Within PBE perturbation theory for the electronic part and Born charges, with r2SCAN-D4 force constants, laumontite-type SiO₂ incorporating 0 CH₂ bridging units is found to have a static dielectric constant (k value) of 3.22. Within DFT-r2SCAN, NaB₅C [P4mm, No. 99] is found to have a cell volume per atom of 9.6 Å³ per atom. Within r2SCAN+rVV10, Pa3PbB [Pm-3m] is found to have an E_form of -0.07 eV per atom. Within DFT-HSE06, Hf₂ON₂ [P3m1, No. 156] is found to have an E_form of -2.21 eV per atom. Within VASP (PBEsol), Ge, doped with 10^19.9 cm⁻³ Ga, grown at 600 °C (remark: an upper limit) is found to have a base-10 logarithm of the compensating charge per cubic centimeter of 12. Within DFT-PBE, CuNiZrAs₂ [P3m1, No. 156] is found to have a cell volume per atom of 16.9 Å³ per atom. Within DFT-r2SCAN, the Si(001) surface with 1 added N and 3 added H (configuration 266717) is found to have an E_rel (start = 0) of -0.41 eV. In₂Zn₂S₅ [R3m, No. 160] was studied in r2SCAN+rVV10, where its crystal density equals 4.45 g/cm³, its decomposition energy (negative if stable) equals 78 meV per atom and its cohesive energy equals 3.46 eV per atom. Within DFT-r2SCAN, LaLuAl2O6 [R3] (remark: without LO-TO splitting) is found to have a highest-frequency Γ mode without LO–TO splitting of 758 1/cm. AlInMgO₄ [P2/m, No. 10] was studied in a hybrid's calculation of manganese's light (HSE06 ΔSCF on r2SCAN+U's structure, scaled to measurement), where its Mn⁴⁺ R-line energy equals 1.96 eV. Zn₄Cu₂Rh₂Y₃ [Immm, No. 71] was studied in DFT-r2SCAN, where its cell volume per atom equals 17.8 Å³ per atom. DyMgNi4 [F-43m] was studied in DFT-r2SCAN (remark: 4f moments left out), where its total magnetic moment per atom equals 0.10 μ_B/atom. ⅓ Cl + ⅓ F + ⅓ H on the Si face of 3C-SiC(111) at +3% strain was studied in our DFT code (LDA) (remark: counted from the hydrogen-terminated face), where its Δ(surface stress) equals 0.0476 N/m. Within VASP (PBE), cerium-doped {Lu₁₀Ca₂}[Al₄Hf₂Sc₂](Al₁₂)O₄₈ garnet is found to have an Eem of 2.631 eV and a phonon broadening at room temperature of 215 meV. Within r2SCAN+rVV10, a RhLaH(111) slab [Cmcm, No. 63] is found to have an electron work function of 2.47 eV. Within the study of a defect (r2SCAN+rVV10, against HSE06's band edges), Hᵢ in Ag₂SiSe₃ [P1, No. 1] is found to have a defect formation energy (DFE) with EF at the center of the band gap, under defect-favoring growth conditions of 1.35 eV. Within a learned potential, which relaxed it where DFT didn't, Ga₂Be₃Ir₄ [I4/mmm, No. 139] is found to have a volume from machine-learning force field relaxation without DFT refinement of 12.01 Å³ per atom, an E_form (relaxed and evaluated with an ML potential) of -0.428 eV per atom and a ΔE_hull from MLFF-only structural relaxation of 135 meV per atom. Within r2SCAN+rVV10, monoclinic NbLaO₄ is found to have an E_form of -3.47 eV per atom. PbVO3Cl [Pca21] was studied in r2SCAN+rVV10, where its E_form equals -2.10 eV per atom. the NiSi₂–Si junction (type A, Ir layer first, doping density N = 3 × 10²⁰ cm⁻³) was studied in VASP (PBE), where its Fermi-level penetration into the slab's own bands equals 0.00 eV, its decimal logarithm of the specific contact resistivity ρc on the n-doped semiconductor equals -8.85 Ω cm² and its decimal logarithm of the specific contact resistivity ρc on the p-doped semiconductor equals -9.08 Ω cm². Within DFT-r2SCAN, IrKGe [Cmcm, No. 63] is found to have a total magnetic moment per atom of 0.00 μ_B/atom. hydrogen at 250 °C in tungsten with 10 ppm added niobium was studied in our DFT code (LDA), where its E_bind (trap) equals 0.131 eV and its log10(permeability, mol/(s·m·Pa^0.5)) equals -15.44. 1 µm of GaAs, doped to 2e15 cm⁻³ was studied in PBE phonon scattering with HSE06-matched bands in an energy-diffusion equation, where its electron drift velocity vd at breakdown equals 0.512 10⁷ cm/s. Within DFT-r2SCAN, the (103) surface of La3Ta2N6 [I4/mmm] is found to have a surface energy σ of 1.49 J/m².